{"compound": "CdS", "space_group": "No. 186", "system": "+1% biaxial strain in the (10-10) plane", "lab value": "unstrained CdS (greenockite, P63mc): density = 4.8261 g/cm³ (X-ray)", "method": "GGA-PBE", "unit cell dimension c [Å]": 13.82, "mass density [g/cc]": 4.552, "mean nearest-neighbour distance [Å]": 2.572, "minimum first-shell distance around Cd [Å]": 2.572, "distance from Cd to its farthest first-shell neighbor [Å]": 2.583, "(101̄0) out-of-plane strain [%]": -1.027}
{"compound": "δ-TiCu", "system": "+1.2% uniaxial strain along [100]", "lab value": "unstrained TiCu (amorphous): density = 6.25 g/cm³; unstrained TiCu (δ, L1_0, P4/mmm): a = 3.14, c = 2.856 Å", "method": "GGA-PBEsol", "unit cell dimension c [Å]": 3.802, "mass density [g/cc]": 6.772, "mean nearest-neighbour distance [Å]": 2.642, "minimum first-shell distance around Ti [Å]": 2.642, "distance from Ti to its farthest first-shell neighbor [Å]": 2.720, "mean transverse strain ε_trans [%]": -0.658}
{"compound": "Ga₂CS", "space_group": "No. 156", "system": "+3.6% biaxial strain in the (10-10) plane", "method": "GGA-PBEsol", "unit cell dimension c [Å]": 6.355, "mass density [g/cc]": 4.435}
{"compound": "trirutile CoTa₂O₆", "system": "-0.75% uniaxial strain along [100]", "lab value": "unstrained CoTa2O6 (P42/mnm): a = 4.736, c = 9.171 Å (powder, neutron diffraction)", "method": "GGA-PBEsol", "unit cell dimension c [Å]": 9.016, "mass density [g/cc]": 8.453, "mean nearest-neighbour distance [Å]": 1.990, "minimum first-shell distance around O [Å]": 1.972, "distance from O to its farthest first-shell neighbor [Å]": 2.077, "mean transverse strain ε_trans [%]": 0.285}
{"compound": "ordered Hf₀.₅Zr₀.₅N", "space_group": "No. 123", "system": "-1% uniaxial strain along [100]", "method": "r²SCAN", "unit cell dimension c [Å]": 4.557, "mass density [g/cc]": 10.54, "mean nearest-neighbour distance [Å]": 2.268, "minimum first-shell distance around Hf [Å]": 2.268, "distance from Hf to its farthest first-shell neighbor [Å]": 2.279, "mean transverse strain ε_trans [%]": 0.285}
{"compound": "Ba2ScTaO6", "space_group": "P4/mmm", "system": "+1.5% uniaxial strain along [100]", "method": "GGA-PBEsol", "unit cell dimension c [Å]": 8.250, "mass density [g/cc]": 7.112, "mean nearest-neighbour distance [Å]": 2.164, "minimum first-shell distance around Sc [Å]": 2.036, "distance from Sc to its farthest first-shell neighbor [Å]": 2.180, "mean transverse strain ε_trans [%]": -0.324}
{"compound": "ordered Zr₀.₅Ti₀.₅N", "space_group": "No. 123", "system": "+2.25% biaxial strain in the (100) plane", "method": "GGA-PBEsol", "unit cell dimension c [Å]": 4.493, "mass density [g/cc]": 6.296, "mean nearest-neighbour distance [Å]": 2.215, "minimum first-shell distance around Zr [Å]": 2.215, "distance from Zr to its farthest first-shell neighbor [Å]": 2.246, "(100) out-of-plane strain [%]": -1.419}
{"compound": "tetragonal SrHfO₃", "system": "+1.5% uniaxial strain along [100]", "lab value": "unstrained SrHfO3 (orthorhombic perovskite, Pnma): density = 7.6 g/cm³", "method": "GGA-PBE", "unit cell dimension c [Å]": 8.304, "mass density [g/cc]": 7.445, "mean nearest-neighbour distance [Å]": 2.197, "minimum first-shell distance around Sr [Å]": 2.646, "distance from Sr to its farthest first-shell neighbor [Å]": 2.933, "mean transverse strain ε_trans [%]": -0.344}
{"compound": "Y2InGaO6", "space_group": "P-6m2", "system": "+1% biaxial strain in the (10-10) plane", "method": "GGA-PBEsol", "unit cell dimension c [Å]": 11.92, "mass density [g/cc]": 5.721, "mean nearest-neighbour distance [Å]": 2.063, "minimum first-shell distance around In [Å]": 2.072, "distance from In to its farthest first-shell neighbor [Å]": 2.141, "(101̄0) out-of-plane strain [%]": -1.030}
{"compound": "Pt5InAs", "space_group": "P4/mmm", "system": "+1% biaxial strain in the (100) plane", "lab value": "unstrained Pt5InAs (tetragonal, P4/mmm): a = 3.997, c = 7.055 Å", "method": "GGA-PBE", "unit cell dimension c [Å]": 7.226, "mass density [g/cc]": 16.30, "mean nearest-neighbour distance [Å]": 2.639, "minimum first-shell distance around As [Å]": 2.535, "distance from As to its farthest first-shell neighbor [Å]": 2.566, "(100) out-of-plane strain [%]": -1.284}
{"compound": "Zn₂Al₂O₅", "space_group": "No. 194", "system": "-3% biaxial strain in the (10-10) plane", "method": "GGA-PBEsol", "unit cell dimension c [Å]": 21.64, "mass density [g/cc]": 4.903, "mean nearest-neighbour distance [Å]": 1.887, "minimum first-shell distance around Zn [Å]": 1.919, "distance from Zn to its farthest first-shell neighbor [Å]": 1.930, "(101̄0) out-of-plane strain [%]": 3.501}
{"compound": "Sn6GeSi9", "space_group": "R3m", "system": "-1% uniaxial strain along [11-20]", "method": "GGA-PBE", "unit cell dimension c [Å]": 82.50, "mass density [g/cc]": 4.150, "mean nearest-neighbour distance [Å]": 2.473, "minimum first-shell distance around Si [Å]": 2.360, "distance from Si to its farthest first-shell neighbor [Å]": 2.586, "mean transverse strain ε_trans [%]": 0.226}
{"compound": "HfZrGe₂O₈", "space_group": "No. 82", "system": "+1% biaxial strain in the (100) plane", "method": "GGA-PBE", "unit cell dimension c [Å]": 10.75, "mass density [g/cc]": 6.968, "mean nearest-neighbour distance [Å]": 1.856, "minimum first-shell distance around O [Å]": 1.797, "distance from O to its farthest first-shell neighbor [Å]": 1.801, "(100) out-of-plane strain [%]": -0.747}
{"compound": "Ba₂TiSnO₆", "space_group": "No. 123", "system": "-0.75% uniaxial strain along [100]", "method": "GGA-PBEsol", "unit cell dimension c [Å]": 8.113, "mass density [g/cc]": 6.684, "mean nearest-neighbour distance [Å]": 2.162, "minimum first-shell distance around Ti [Å]": 1.950, "distance from Ti to its farthest first-shell neighbor [Å]": 2.038, "mean transverse strain ε_trans [%]": 0.189}
{"compound": "Ti3Mo3Co7", "space_group": "R3m", "system": "-0.75% biaxial strain in the (11-20) plane", "method": "GGA-PBEsol", "unit cell dimension c [Å]": 24.84, "mass density [g/cc]": 8.866, "mean nearest-neighbour distance [Å]": 2.423, "minimum first-shell distance around Co [Å]": 2.329, "distance from Co to its farthest first-shell neighbor [Å]": 2.843, "(112̄0) out-of-plane strain [%]": 0.552}
{"compound": "La₅AgPb₃", "space_group": "No. 193", "system": "+1.6% biaxial strain in the (10-10) plane", "lab value": "unstrained La5AgPb3 (P63/mcm): a = 9.774, c = 6.89 Å (powder X-ray diffraction)", "method": "r²SCAN", "unit cell dimension c [Å]": 7.116, "mass density [g/cc]": 7.906, "mean nearest-neighbour distance [Å]": 3.305, "minimum first-shell distance around La [Å]": 3.177, "distance from La to its farthest first-shell neighbor [Å]": 3.729, "(101̄0) out-of-plane strain [%]": -1.311}